Task: estimate the PBE result for BaAl2ZrO6 (space group R32) (remark: doubtful: it includes the strain energy of another functional's geometry).
Answer: energy of formation -2.94 eV per atom

Task: estimate the PBE result for a two-dimensional structure of WSeTe (ε = +1% along the shortest lattice translation, zero transverse strain).
Answer: ionization potential 4.80 eV

Q: What does r²SCAN give for Zn3PAs (space group Cmme)?
A: The volume is 19.0 Å³ per atom.

Task: estimate the PBEsol result for In3AlPAs3 (space group Pm) (remark: without LO-TO splitting).
Answer: top optical phonon 395 cm⁻¹

Q: What does AM05 give for ordered Ta0.5Nb0.5Ru (space group P4/mmm)?
A: The lowest optical phonon at the zone centre (negative if imaginary) is 109.9 cm⁻¹.

Q: What does LDA give for Pb2HfTiO6 (space group Fm-3m) (+2% biaxial strain parallel to (001)) (remark: doubtful)?
A: The mean electron mass is 0.25 electron masses.

Q: What does CHGNet 0.3.0 (machine-learned potential) give for AlTaO4 (space group I4_1md)?
A: The volume is 10.6 Å³ per atom.
As measured, AlTaO4 (C2/m) has a volume of 11.73 Å³/atom (diffraction).

Q: What does rigid-ion Morse (force field) give for ordered Ge0.5Si0.5O2 (space group C2/m) (P = 6 GPa)?
A: The volume is 8.7 Å³ per atom.

Task: estimate the PBEsol result for face-centered cubic Ag.
Answer: density of states within about 0.2 eV of the Fermi level 0.263 states/eV per atom, mean Fermi velocity 14.18 10⁵ m/s, shear modulus (Hill average) 35.07 GPa, Young's modulus (Hill average) 95.77 GPa, elastic constant C12 106.1 GPa and elastic constant C44 53.44 GPa
When it is measured, the shear modulus is 30.3 GPa (293 K, isotropic aggregate), the Young's modulus is 82.7 GPa (fcc), the C12 is 89.7 GPa (fcc, single crystal, 298 K) and the C44 is 44 GPa (fcc, single crystal).

Q: What does PET-OMAD-S (machine-learned potential) give for CSi2 (space group Imma)?
A: The volume is 12.2 Å³ per atom.

Task: estimate the LDA result for RhIr5Al6 (space group P4/mmm) (on the lattice of RhCo5Al6).
Answer: density of states within about 0.4 eV of the Fermi level 0.174 states/eV per atom

Q: What does MACE-MPA-0 (machine-learned potential) give for TiTaC2 (space group Pmmn) (under uniaxial strain of +2.4% in the [100] direction)?
A: The volume is 10.8 Å³ per atom.

Q: What does AM05 give for HfTi2NbN4 (space group P2/m) (P = 16 GPa)?
A: The density of states within about 0.2 eV of the Fermi level is 0.381 states/eV per atom.

Task: estimate the MACE-MPA-0 (machine-learned potential) result for ScIn3O6 (space group R3) (under uniaxial strain of -2% in the [0001] direction).
Answer: volume 12.8 Å³ per atom

Task: estimate the PET-OMat-S (machine-learned potential) result for Eu2HgIn (space group Fm-3m).
Answer: energy of formation -0.53 eV per atom

Q: What does LDA give for GaAl2As2Sb (space group P3m1) (remark: doubtful: the gap is so narrow that the bands may be crossed or inverted)?
A: The calculated band gap is 0.08 eV.

Task: estimate the PBEsol result for InGa3Al2P6 (space group R3) (remark: without LO-TO splitting).
Answer: top optical phonon 447 cm⁻¹

Task: estimate the PBEsol result for Hf3CrN4 (space group C2/m) (on the lattice of Ti3CrN4).
Answer: net moment 0.10 μB per atom

Q: What does LDA give for Mg3Y2As4 (space group P-43m) (-0.75% biaxial strain parallel to (001))?
A: The hole mass (harmonic mean over directions) is 0.430 m_e, the energy relative to the unstrained cell is 0.846 meV/atom and the mean in-plane stress, positive in tension is -0.666 GPa.

Q: What does GLLB-SC give for Zn4S3Te (space group Cm)?
A: The mean electron mass is 0.19 electron masses.

Q: What does LDA (VWN) give for HgSbSe2 (space group R-3m)?
A: The density of states within about 0.2 eV of the Fermi level is 0.519 states/eV per atom and the mean Fermi velocity is 6.643 10⁵ m/s.

Q: What does PET-OMat-S (machine-learned potential) give for MgAs2TiS6 (space group R3)?
A: The bulk modulus is 26 GPa.

Task: estimate the PBE result for TaNbAsP (space group Imm2) (+0.8% biaxial strain parallel to (001)).
Answer: volume 16.9 Å³ per atom

Q: What does GW (G0W0@PBE) give for Li6O2ClBr (space group P4/mmm)?
A: The calculated smallest direct gap is 6.734 eV.